GeSi9 (space group R3m), +0.8% uniaxial strain along [0001] / PBEsol / calculated smallest direct gap 1.390 eV
tetragonal BaMgAsF (space group P4/nmm) / SCAN / calculated smallest direct gap 1.911 eV
trigonal ordered MoSSe0.5Te0.5 (space group P3m1), ε_[11-20] = -1%, uniaxial / SCAN / calculated smallest direct gap 0.568 eV
SnS2, sheet / r2SCAN / calculated smallest direct gap 2.146 eV
rhombohedral Na3CuI4 (space group R-3m) / PBE / calculated smallest direct gap 1.750 eV
CuInSSe (space group Pmm2) / HSE03 / calculated smallest direct gap 0.730 eV; vs expt.: CuInSSe (alloy, I-42d): band gap 1.2 eV
monoclinic ordered Hf0.5Ti0.5I4 (space group P2) / HSE06 / calculated smallest direct gap 2.019 eV
orthorhombic CdAgPO4 (space group Cmcm) / PBEsol / calculated smallest direct gap 1.695 eV
trigonal ordered WSe1.75Te0.25 (space group P3m1), (0001)-plane biaxial strain: -1.2% / HSE06@PBE / calculated smallest direct gap 1.777 eV
2H-SiC (space group P63mc), -1.5% uniaxial strain along [11-20] / WC / calculated smallest direct gap 3.918 eV; vs expt.: unstrained SiC (3C, F-43m): smallest direct gap 6.0 eV (298 K)
monoclinic ordered Hf1.5Zr1.5N2O3 (space group Cm) / HSE06@PBE / calculated smallest direct gap 4.470 eV
trigonal Cd3S2Se (space group P3m1) / GW (G0W0 from PBE) / calculated smallest direct gap 1.281 eV